Computed values

The (10-10) surface of YNiSn (P-62m) (6.2 Å film) was studied in DFT-HSE06, where its calculated band gap equals 0.0 eV.

Within DFT-HSE06, the (110) surface of Ti2NbIn (P4/mmm) (7.1 Å film) is found to have a calculated band gap of 0.0 eV.

Within DFT-HSE06, a (001)-oriented surface of NbRhO<sub>4</sub> (No. 13) (10.2-Å-thick slab) is found to have a calculated band gap of 1.9 eV.

Within DFT-HSE06, a (10-10)-oriented surface of Zn<sub>3</sub>Ir<sub>2</sub>Ti<sub>3</sub> (No. 189) (12.0-Å-thick slab) is found to have a calculated band gap of 0.0 eV.

Within evGW0@PBEsol, Bi<sub>2</sub>OS<sub>2</sub> (No. 36) is found to have a calculated band gap of 1.9 eV. Measurements on Bi2OS2 (P4/nmm) find an optical gap of 0.99 eV (from a Tauc plot that assumes a direct transition, at an unstated temperature, by diffuse reflectance, on a powder).

The (11-20) surface of Cs4ZnAs2 (R-3m) (15.4 Å film) was studied in DFT-r2SCAN, where its calculated band gap equals 0.8 eV.

A (11-20)-oriented surface of MoVTi<sub>2</sub>C<sub>4</sub> (No. 160) (4.5-Å-thick slab) was studied in HSE12s, where its calculated band gap equals 0.0 eV.

AlIn<sub>4</sub>PSb<sub>4</sub> (No. 44) was studied in DFT-HSE06, where its calculated band gap equals 0.4 eV.

Within HSE12, a (010)-oriented surface of CuAgLa<sub>2</sub> (No. 31) (15.0-Å-thick slab) is found to have a calculated band gap of 0.0 eV.

A (110)-oriented surface of Al<sub>4</sub>Au<sub>3</sub>Ca<sub>2</sub>Si<sub>2</sub> (No. 65) (4.1-Å-thick slab) was studied in MS0, where its calculated band gap equals 0.0 eV.

Hf4Zr4Ir4CoNi3 (P-43m) was studied in HSE12s, where its calculated band gap equals 0.0 eV.

V<sub>2</sub>Nb (No. 194) was studied in DFT-HSE06, where its calculated band gap equals 0.0 eV.

A slab model of the (100) surface of PtZr<sub>2</sub>Si<sub>2</sub>Ge (~8 Å thick, indexed on the ordered crystal's axes, outermost Ge replaced by Ti) was studied in DFT-HSE06, where its calculated band gap equals 0.0 eV.

BeHg3TeS3 (R3m) was studied in HSE12s, where its calculated band gap equals 1.3 eV.

A 2D slab of tantalum(IV) selenide (No. 64) (number of layers: 1) was studied in DFT (LDA), where its calculated band gap equals 0.0 eV. As measured, bulk TaSe2 (phase not stated) has a band gap of 0 eV (a metal, no gap).

A15 Nb3Pt (Pm-3n) was studied in DFT-HSE06, where its calculated band gap equals 0.0 eV. When it is measured, the band gap is 0 eV (A15, a metal, no gap).

Al<sub>8</sub>IrTiHf (No. 139) was studied in DFT-r2SCAN, where its calculated band gap equals 0.0 eV.

Within DFT-HSE06, a (10-10)-oriented surface of NbHg<sub>2</sub>F<sub>6</sub> (No. 162) (13.0-Å-thick slab) is found to have a calculated band gap of 0.0 eV.

NbSeI (No. 216) was studied in DFT-HSE06 (remark: doubtful: the cell's symmetry or starting geometry may have kept it from a lower structure), where its calculated band gap equals 0.0 eV.

Within DFT-HSE06, a (110)-oriented surface of ZnCoY<sub>2</sub> (No. 123) (4.8-Å-thick slab) is found to have a calculated band gap of 0.0 eV.

Within DSH, AlGaMgSe<sub>3</sub>Te (No. 1) is found to have a calculated band gap of 3.1 eV.

A (001)-oriented surface of InMgSr<sub>3</sub> (No. 63) (11.5-Å-thick slab) was studied in HISS, where its calculated band gap equals 0.0 eV.

Within DFT (LDA), ZnRu<sub>2</sub>Y<sub>3</sub> (No. 123) is found to have a calculated band gap of 0.0 eV.

Zr2V2Cu3AgGa8 (Fmm2) was studied in DFT-HSE06, where its calculated band gap equals 0.0 eV.

A 2D slab of TaHf<sub>2</sub>S<sub>3</sub>Se<sub>3</sub> (No. 146) (2 monolayers) was studied in HSEsol+SOC, where its calculated band gap equals 0.0 eV.

The (110) surface of Y3Rh2In (P4/mmm) (9.5 Å film) was studied in r²SCAN+rVV10, where its calculated band gap equals 0.0 eV.

AlTlLi<sub>2</sub>Se<sub>4</sub> (No. 5) was studied in B1WC, where its calculated band gap equals 2.5 eV.

A (010)-oriented surface of BiSO<sub>3</sub>F (No. 11) (14.2-Å-thick slab) was studied in DFT-PBEsol, where its calculated band gap equals 2.9 eV.

ZnV2O6 (Amm2) was studied in PBEsol+U, where its calculated band gap equals 2.0 eV. Experimentally, ZnV2O6 (C2/m) has a band gap of 2.09 eV (powder, diffuse reflectance).

A (001)-oriented surface of Ni<sub>3</sub>PtSi<sub>4</sub> (No. 11) (11.3-Å-thick slab) was studied in DFT-HSE06, where its calculated band gap equals 0.0 eV.

Within mBEEF, Zn<sub>2</sub>NbMg (No. 123) is found to have a calculated band gap of 0.0 eV.

Sr2NiGe2 (C2/m) was studied in DFT-HSE06, where its calculated band gap equals 0.0 eV.